{"formula": "Pt7RhO15F", "sg": "#144", "case": "(10-10) surface", "xc": "r²SCAN", "remark": "may be polar", "surface energy γ [J/m2]": 1.66}
{"formula": "MgHg2Se2S", "sg": "#36", "xc": "HSE06", "theoretical direct gap E_g^dir [eV]": 1.28}
{"formula": "MoTc2Si", "sg": "Fm-3m", "xc": "revTPSS", "magnetic moment per atom [μB per atom]": 0.00}
{"formula": "Al34(NH)4(NH2)N31", "sg": "#8", "xc": "G0W0 from r2SCAN", "theoretical smallest vertical QP gap minus fundamental QP gap (G₀W₀ without e–h interaction) [eV]": 0.06}
{"formula": "Ba3Hf5O13", "sg": "Pmma", "xc": "r²SCAN", "energy relative to the most stable decomposition products [meV atom⁻¹]": 48}
{"formula": "B3 ZnO", "xc": "r²SCAN", "dE_g/dT near 300 K (fixed lattice, r2SCAN phonons) [meV/K]": -0.383}
{"formula": "CsLa3SnTe3", "sg": "R3m", "case": "(01-18) surface", "xc": "r²SCAN", "remark": "may be polar", "surface energy γ [J/m2]": 0.40}
{"formula": "Ru5ZnAl7", "sg": "#107", "xc": "GGA-PBEsol", "magnetic moment per atom [μB per atom]": 0.00}
{"formula": "BiW2S4Cl2F", "sg": "#1", "xc": "HSE06", "theoretical energy band gap [eV]": 1.97}
{"formula": "MgTa6Se3", "sg": "#139", "xc": "r2SCAN+rVV10", "E_f [eV per atom]": -0.50}
{"formula": "Cs2Rb2BaSrTh2O8", "sg": "#3", "xc": "r²SCAN", "magnetic moment per atom [μB per atom]": 0.00}
{"formula": "Mg6SbAsN2", "sg": "#51", "xc": "HSE06", "theoretical direct gap E_g^dir [eV]": 1.78}
{"formula": "HfTe8", "sg": "#162", "xc": "r2SCAN+rVV10", "V/N [Å³/atom]": 33.5}
{"formula": "La2NS", "sg": "#166", "xc": "r²SCAN", "volumetric mass density [g/cm³]": 6.15, "energy relative to the most stable decomposition products [meV atom⁻¹]": 5, "cohesive energy E_c [eV per atom]": 5.89, "density of states at the Fermi level [per eV per atom]": 0.40}
{"formula": "Li3PO4", "sg": "#121", "xc": "HSE06", "theoretical energy band gap [eV]": 8.00, "experiment": "Li3PO4 (Pnma): optical gap = 8.16 eV (single crystal, 293 K, optical absorption edge at K = 100 cm-1)"}
{"formula": "Na3ScV2O8", "sg": "Pnnm", "xc": "r²SCAN", "theoretical direct gap E_g^dir [eV]": 3.73}
{"formula": "VMnAu2", "sg": "#99", "xc": "r²SCAN", "bulk modulus B_0 [GPa]": 122}
{"formula": "(C3AsN3BrF7)(C3AsN3F8)3", "sg": "P1", "case": "(001) surface", "xc": "r2SCAN+rVV10", "surface energy γ [J/m2]": 0.07}
{"formula": "UB6O12", "sg": "#148", "xc": "r²SCAN", "theoretical direct gap E_g^dir [eV]": 2.35}
{"formula": "wurtzite CuCl", "sg": "P63mc", "case": "(10-10) surface", "xc": "r2SCAN+rVV10", "remark": "a learned potential puts a cut that couldn't be used 0.13 J/m² lower", "electron affinity (semilocal DFT) [eV]": 4.35, "semilocal IP [eV]": 5.36}
{"formula": "Cu6SeS2", "sg": "#227", "xc": "r²SCAN", "magnetic moment per atom [μB per atom]": 0.00}
{"formula": "Ca2TaN3", "sg": "C2/c", "xc": "r²SCAN", "bulk modulus B_0 [GPa]": 84}
{"formula": "Ru11ReO47Br", "sg": "#1", "xc": "optB86b-vdW", "E_f [eV per atom]": -0.80}
{"formula": "K2Ru3CuP4", "sg": "#115", "xc": "r²SCAN", "magnetic moment per atom [μB per atom]": 0.00}